compound & symmetry & case & experiment & functional & remark & result \\
\hline
Hg & #139 & - & Hg (P21/c): volume 45.13 Å³/atom (diffraction) & DFT (PBE) & doubtful & V/N 28.7 Å3/atom \\
NbMoN2 & #156 & - & - & MACE-MPA-0 (machine-learned potential) & - & bulk elastic modulus 187 GPa \\
In2GeSiO7 & #8 & - & - & optB88-vdW & - & electron band mass 0.31 m_e \\
LiAg2Al & #225 & on the lattice of LiAg2In & - & DFT (PBEsol) & - & average nearest-neighbor distance 2.817 angstrom; average nearest-neighbor distance at the 8-coordinate Al site 2.817 angstrom \\
TiTaCSi & #160 & - & - & SevenNet-0 (machine-learned potential) & without LO-TO splitting & highest Γ-point phonon frequency 596 cm^-1 \\
wurtzite ZnO & - & - & electron mass 0.28 m_e (wurtzite, isotropic) & PBE+U & - & electron band mass 0.21 m_e \\
AuPd3In4 & #156 & - & - & DFT (PBEsol) & - & E_form -0.18 eV per atom \\
YInAlN3 & P3m1 & -1% biaxial strain in the (0001) plane & - & GW (G0W0 from PBE) & - & calculated band-gap energy 2.27 eV \\
ordered In0.25Ga0.5Al0.25Sb & #160 & +3% uniaxial strain along [0001] & - & SevenNet-0 (machine-learned potential) & - & ΔE vs. the undeformed cell 3.886 meV/atom; tension-positive uniaxial stress 1.313 GPa \\
A-type La2O3 & - & +3% biaxial strain in the (0001) plane & - & PET-OMAD-S (machine-learned potential) & doubtful: it relaxed to a cell whose proportions differ from the given one's by over 8% & ΔE vs. the undeformed cell 23.55 meV/atom; mean in-plane stress σ_∥ (positive = tensile) 6.680 GPa \\
high tridymite (SiO2) & - & +1.2% uniaxial strain along [11-20] & - & r2SCAN meta-GGA & doubtful & m_h* (harmonic average over directions) 1.639 m_e \\
ordered Cd0.5Mg0.5S & #160 & +1.5% biaxial strain in the (0001) plane, other dimensions held & - & DFT (PBE) & - & calculated min. direct gap 1.764 eV \\
PbGeBr4 & #12 & on the lattice of PbGeCl4 & - & GLLB-SC & - & calculated min. direct gap 3.964 eV \\
LiSbS2 & #166 & - & - & PET-OMAD-S (machine-learned potential) & - & modulus of rigidity (Hill average) 22.64 GPa; aggregate Young's modulus Y (VRH) 57.67 GPa; stiffness matrix element C11 86.26 GPa; stiffness matrix element C12 29.32 GPa; stiffness matrix element C13 25.47 GPa; stiffness matrix element C33 57.79 GPa \\
ordered Sn0.125Si0.375Ge0.5 & #38 & -2% biaxial strain in the (001) plane & - & CHGNet 0.3.0 (machine-learned potential) & - & lowest optical-branch frequency at the BZ center (negative for an imaginary mode) 30.23 cm^-1 \\
NbZr2W3N6 & #156 & - & - & DFT (PBE) & - & mean density of states in a window of roughly ±0.4 eV centred on E_F 0.480 states/eV per atom \\
ordered BaHf0.5Zr0.5O3 & #123 & -0.8% biaxial strain in the (110) plane & - & DFT (PBE) & - & m_h* (harmonic average over directions) 1.214 m_e \\
CsGaTe2 & C2/c & - & - & DFT (PBEsol) & - & electron band mass 0.34 m_e \\
TaNbSb2 & Imm2 & - & - & DFT (PBE) & - & E_form 0.00 eV per atom \\
Pd5PbSn & #160 & - & - & DFT (PBEsol) & - & V/N 18.0 Å3/atom \\
SrCu2S2 & #139 & - & - & PBE0 & - & calculated band-gap energy 2.84 eV \\
ordered GaP0.5As0.5 & #31 & - & - & DFT (PBEsol) & - & m_h* (harmonic average over directions) 0.153 m_e \\
corundum-type V2O3 & R-3c & spins alternating (10-10) planes & V2O3 (R-3c): ordered moment 1.2 μB (for V) & r2SCAN meta-GGA & - & mean density of states in a window of roughly ±0.4 eV centred on E_F 0.457 states/eV per atom; maximum site-projected spin moment 1.653 Bohr magnetons \\
Ti4Hf2CN & #164 & on the lattice of Ti4V2CN & - & r2SCAN+rVV10 & - & mean density of states in a window of roughly ±0.2 eV centred on E_F 0.630 states/eV per atom \\